Calculated properties

## LaNiZn [Pnma]
PBE results
bulk modulus: 67 GPa

## Ta3Ir [Pm-3n]
r²SCAN results
bulk modulus: 260 GPa

## Cs2KAgF6 [Fm-3m]
r²SCAN results
bulk modulus: 37 GPa

## NaTaN2 [R-3m]
r²SCAN results
bulk modulus: 147 GPa

## ScNi3B2 [P6222]
r²SCAN results
bulk modulus: 219 GPa

## tetragonal LaVO4 [I41/amd]
r²SCAN results
bulk modulus: 115 GPa
expt.: LaVO4 (I41/amd): bulk modulus 93 GPa (nanostructure, high-pressure XRD)

## double perovskite Sr2YTaO6
r²SCAN results
bulk modulus: 150 GPa

## B6P [R-3m]
PBE results
bulk modulus: 199 GPa
expt.: bulk modulus 192 GPa (rhombohedral, alpha-boron related, powder, 300 K, synchrotron X-ray diffraction in diamond anvil cell)

## MgGa2 [P63/mmc]
r²SCAN results
bulk modulus: 61 GPa

## CsAlTiO4 [C2/m]
r²SCAN+rVV10 results
bulk modulus: 43 GPa

## ZrSn2O6 [P42/mnm]
r²SCAN+rVV10 results
bulk modulus: 214 GPa

## AgAuIn2Te4 [Pbam]
r²SCAN+rVV10 results
bulk modulus: 24 GPa